Simulation summary

When Nb2Pt [I4/mcm] (on the lattice of Nb2Co) is calculated with r2SCAN+rVV10, the calculated E_gap is 0.00 eV. Experimentally, unstrained Nb2Pt (P42/mnm) has a band gap of 0 eV (a metal, no gap).
When strontium pyrotantalate [No. 63] (sheared by +1.12% between the [100] and [001] axes) is calculated with evGW0@r2SCAN, the calculated E_gap is 5.03 eV. In experiments on unstrained Sr2Ta2O7 (Cmcm), the band gap is 4.6 eV (powder).
When Al8 Au1 Pt3 [No. 221] is calculated with rMS-RPBEl, the calculated E_gap is 0.00 eV.
When Ge1 Si1 [No. 115] (under uniaxial strain of +3% in the [100] direction) is calculated with PBEsol (remark: doubtful: the gap is so narrow that the bands may be crossed or inverted), the calculated E_gap is 0.06 eV. When Si0.5Ge0.5 (alloy, amorphous) is measured, the optical gap is 1.45 eV (film, hydrogenated a-Si,Ge:H, about 50 at.% Ge, glow discharge, Tauc plot).
When Hf1 N2 S1 Ti1 [No. 107] (+1% (001) biaxial strain) is calculated with PBEsol, the calculated E_gap is 0.58 eV.
When As1 B1 Ga1 N1 [No. 187] is calculated with PBE0, the calculated E_gap is 1.22 eV.
We ran HSE06 on B1 Be2 F2 Fr1 O3 [No. 155] ((0001) plane strained biaxially by +2%, remaining dimensions unchanged) and found that its calculated E_gap is 7.20 eV.
We ran PBEsol+D3(BJ) on Ga4 Hg1 P4 Se1 [No. 160] and found that its calculated E_gap is 0.67 eV.
When indium phosphide (under uniaxial strain of +2.4% in the [110] direction) is calculated with r2SCAN0, the calculated E_gap is 2.11 eV. Experimentally, unstrained InP (F-43m) has a band gap of 1.3 eV (300 K).
When Al1 As3 In3 Sb1 [No. 160] is calculated with HISS+SOC (remark: doubtful: so small a gap may close between the k-points), the calculated E_gap is 0.05 eV.
When Pt3 Ti5 [No. 65] is calculated with r2SCAN, the calculated E_gap is 0.00 eV.
When Cr [Pm-3n] is calculated with r2SCAN, the calculated E_gap is 0.00 eV. Experimentally, Cr (Im-3m) has a band gap of 0 eV (a metal, no gap).
When Ge1 Sb2 Se4 [No. 166] is calculated with TASK, the calculated E_gap is 0.67 eV.
When hcp argon [No. 194] is calculated with evGW0@r2SCAN, the calculated E_gap is 14.05 eV. In experiments on Ar (solid), the band gap is 14.2 eV (ionization to conduction band bottom).
When Mg1 P4 Si2 Zn1 [No. 82] (lattice fixed to that of CdZnSi2P4) is calculated with r2SCAN+D3(BJ), the calculated E_gap is 1.63 eV.
When zircon-type ScPO4 [I41/amd] is calculated with SCAN+rVV10, the calculated E_gap is 5.27 eV. Experimentally, ScPO4 (I41/amd) has an optical gap of 7.5 eV (powder, exciton peak in VUV luminescence excitation spectrum).
We ran PBEsol on Ag1 Al1 Hg1 Te3 [No. 8] (remark: doubtful: the gap is so narrow that the bands may be crossed or inverted) and found that its calculated E_gap is 0.09 eV.
We ran CAM-B3LYP on Ag1 C8 Cu1 N8 Ni2 [No. 38] and found that its calculated E_gap is 6.02 eV.
We ran HSE06 on TiZn2Si [P4/mmm] (-2% biaxial strain in the (001) plane) and found that its calculated E_gap is 0.00 eV.
We ran HISS on Ba1 Cu4 Sr1 [No. 71] and found that its calculated E_gap is 0.00 eV.
When B2 Ga1 P3 [No. 156] is calculated with HSE06, the calculated E_gap is 0.79 eV.
When Cd1 Pb2 S4 Sn1 [No. 160] (lattice fixed to that of Pb2CdSnSe4) is calculated with PBE0+SOC (remark: doubtful: a control may not isolate what it is meant to, or may not be quite as described), the calculated E_gap is 1.86 eV.
We ran HSE03 on Al3 C3 Ta1 Zr5 [No. 8] and found that its calculated E_gap is 0.00 eV.
When Na2 S3 Se1 Si1 Sr1 [No. 8] is calculated with HSE06, the calculated E_gap is 3.81 eV.
When YScTi [I4mm] (on the lattice of YScZr) is calculated with HSE06, the calculated E_gap is 0.00 eV.
We ran HSE06 on hafnium silicate [No. 141] and found that its calculated E_gap is 7.31 eV. In the lab, HfSiO4 (amorphous) shows a band gap of 6.0 eV.
When Ga2 In3 P2 Sb3 [No. 160] (ε = +1% along [0001], all other strain components zero) is calculated with HSE06, the calculated E_gap is 0.00 eV.
We ran PBEsol on As3 Ga8 Sb5 [No. 119] and found that its calculated E_gap is 0.00 eV.
When Cr1 Cu1 Fe4 [No. 216] is calculated with HSEsol, the calculated E_gap is 0.00 eV.
When MoRu3Si2 [P4/mmm] is calculated with TPSS, the calculated E_gap is 0.00 eV.
When Al1 Ir2 Zn1 [No. 123] is calculated with vdW-DF3-opt2, the calculated E_gap is 0.00 eV.
We ran optB88-vdW on Y2SnSe4 [C2/m] and found that its calculated E_gap is 0.85 eV.